Task: estimate the AM05 result for Yb$_{2}$NiPdSb$_{2}$ [P$\bar{4}$m2, No. 115] (remark: doubtful: it includes the strain energy of another functional's geometry).
Answer: formation energy -0.8 eV/atom

Task: estimate the DFT-r2SCAN result for Y3Cu2Pd2Ga4 [Cm].
Answer: volume 18 Å³/atom

Q: What does PET-MAD-S 1.6 (machine-learned potential) give for Cu$_{4}$In$_{3}$Bi [C2/c, No. 15]?
A: The bulk modulus is 78 GPa.

Task: estimate the DFT-r2SCAN result for Pd$_{5}$Pt [P$\bar{6}$2m, No. 189].
Answer: density of states within about 0.2 eV of the Fermi level 2.100 states/eV per atom, shear modulus (Hill average) 35.45 GPa, Young's modulus (Hill average) 100.3 GPa, elastic constant C11 261.1 GPa, elastic constant C12 199.3 GPa and elastic constant C13 141.5 GPa

Task: estimate the DFT-r2SCAN result for Nb$_{5}$Ag$_{3}$ [C2/m, No. 12].
Answer: formation energy 0.3 eV/atom

Q: What does DFT-HSE06 give for Ba3Sr2CaPd3Ag3 [C2] (+2% biaxial strain in the (100) plane)?
A: The calculated band gap is 0.0 eV.

In the lab, TaSi2 (P6422) shows a bulk modulus of 192.5 GPa (295 K, resonant ultrasound spectroscopy).
Q: What does DFT-r2SCAN give for TaSi$_{2}$ [Cmcm, No. 63]?
A: The bulk modulus is 168 GPa.

Task: estimate the OFR2 result for Nb$_{2}$Cr$_{3}$Mo [R$\bar{3}$m, No. 166].
Answer: density of states within about 0.2 eV of the Fermi level 1.157 states/eV per atom

Experimentally, unstrained MnO2 (pyrolusite, P42/mnm) has a density of 5.026 g/cm³ (specific gravity). Experimentally, unstrained MnO2 (β, rutile type, P42/mnm) has a = 4.396, c = 2.871 Å.
Task: estimate the DFT-HSE06 result for β-MnO$_{2}$ (ε$_{biax}$ = -0.75% in the (001) plane).
Answer: lattice constant a 4.336 Å, lattice constant c 2.869 Å, density 5.351 g/cm³, mean distance to the nearest neighbour 1.865 Å, shortest distance from Mn to its first shell of neighbours 1.865 Å and longest distance from Mn to its first shell of neighbours 1.875 Å

Q: What does DFT (LDA) give for NiPd$_{2}$Fe [P4/mmm, No. 123] (ε$_{biax}$ = +2% in the (001) plane)?
A: The magnetic moment is 1.1 μB/atom.

Task: estimate the r2SCAN+rVV10 result for TiPtS2Se2 [P-3m1] (-0.75% biaxial strain in the (11-20) plane).
Answer: energy relative to the unstrained cell 0.669 meV/atom and mean in-plane stress, positive in tension -0.679 GPa

Q: What does DFT-HSE06 give for Sc$_{2}$ZrIn [P4/mmm, No. 123]?
A: The elastic constant C13 is 65.73 GPa, the elastic constant C33 is 88.82 GPa, the elastic constant C44 is 82.56 GPa, the Poisson's ratio (Hill average) is 0.245, the longitudinal speed of sound in a polycrystal is 5.100 km/s and the transverse speed of sound in a polycrystal is 2.963 km/s.

Task: estimate the DFT-r2SCAN result for Ca$_{4}$NiCo$_{3}$ [Pmm2, No. 25].
Answer: magnetic moment 0.5 μB/atom

Q: What does DFT-r2SCAN give for Cd$_{8}$S$_{5}$SeTe$_{2}$ [P2/m, No. 10]?
A: The density of states within about 0.4 eV of the Fermi level is 0.142 states/eV per atom.

Task: estimate the DFT-r2SCAN result for Ta$_{4}$Ti$_{3}$ [P6/mmm, No. 191].
Answer: density 11.63 g/cm³, mean distance to the nearest neighbour 2.707 Å, lattice constant a 5.250 Å, lattice constant c 5.186 Å and mean distance from the Ti site to its 4 nearest neighbours 2.625 Å

Task: estimate the DFT-r2SCAN result for Zr$_{2}$FeN [P6$_{3}$/mmc, No. 194].
Answer: calculated band gap 0.0 eV

Q: What does DFT-PBEsol give for Rh$_{3}$Pt$_{4}$ [Immm, No. 71] (-2.4% uniaxial strain parallel to [001])?
A: The density of states within about 0.2 eV of the Fermi level is 1.721 states/eV per atom, the energy relative to the unstrained cell is 9.530 meV/atom and the uniaxial stress, positive in tension is -9.368 GPa.

Task: estimate the DFT-r2SCAN result for Sc2InGaN4 [Ima2] (at 2.5 GPa).
Answer: volume 14 Å³/atom

Task: estimate the PBEsol+SOC result for Zr2IrCo [P4/mmm].
Answer: density of states within about 0.2 eV of the Fermi level 0.900 states/eV per atom, largest spin moment on one atom 1.106 μB and largest orbital moment on one atom, in size 0.065 μB

Task: estimate the MACE-MPA-0 (machine-learned potential) result for VIr5 [Cmmm].
Answer: formation energy -0.3 eV/atom

Q: What does rVV10 give for SnPbAs$_{2}$ [R3m, No. 160]?
A: The density of states within about 0.2 eV of the Fermi level is 0.552 states/eV per atom, the mean Fermi velocity is 6.756 10⁵ m/s, the elastic constant C11 is 63.26 GPa, the elastic constant C12 is 21.23 GPa, the elastic constant C13 is 23.37 GPa and the elastic constant C33 is 73.14 GPa.

Q: What does SevenNet-0 (machine-learned potential) give for BaAu$_{2}$SnSeS$_{3}$ [P1, No. 1]?
A: The formation energy is -0.8 eV/atom.

When unstrained MnTe2 (cubic, Pa-3) is measured, the ordered moment is 5 μB (for Mn, 4.2 K).
Task: estimate the rev-vdW-DF2 result for MnTe$_{2}$ [Cmce, No. 64] (ε$_{biax}$ = -1.6% in the (001) plane).
Answer: density of states within about 0.2 eV of the Fermi level 0.706 states/eV per atom, spin polarisation near the Fermi level -21.40 %, largest spin moment on one atom 2.775 μB, magnetocrystalline anisotropy (positive for an easy axis) 0.480 meV/atom, magnetocrystalline anisotropy per volume (positive for an easy axis) 3.037 MJ/m³ and orbital moment of the most magnetic element 0.068 μB

Measurements on unstrained CsMnCl3 (R3m) find a volume of 28.11 Å³/atom (diffraction).
Task: estimate the DFT-PBEsol result for cubic perovskite CsMnCl$_{3}$ (ε$_{biax}$ = +1.5% in the (001) plane).
Answer: volume 26 Å³/atom